DFT results

* Hf$_{4}$PtRh (P4/mmm): PBEsol formation energy -0.67 eV per atom
* Cs$_{2}$Cd$_{2}$SPo$_{2}$ (C2/m): PET-MAD-S 1.6 (machine-learned potential) formation energy -0.92 eV per atom
* Ti$_{3}$Ru$_{2}$In$_{3}$ (P-62m): PET-MAD-S 1.6 (machine-learned potential) formation energy -0.39 eV per atom
* KCuSe (P6$_{3}$/mmc): PET-OMat-S (machine-learned potential) formation energy -0.68 eV per atom
* LaLuNSeF (C2/m): r2SCAN formation energy -2.59 eV per atom
* YIrRh$_{2}$C (P4/mmm): HSE06 (remark: doubtful: it includes the strain energy of another functional's geometry) formation energy -0.64 eV per atom
* NbNi$_{3}$ (Pm-3n): rev-vdW-DF2 formation energy -0.26 eV per atom; vs observed: NbNi3 (Pmmn): formation enthalpy -130 kJ/mol (give or take 0.049, by calorimetry)
* AlSbO$_{4}$ (P3$_{1}$21): PBEsol formation energy -1.89 eV per atom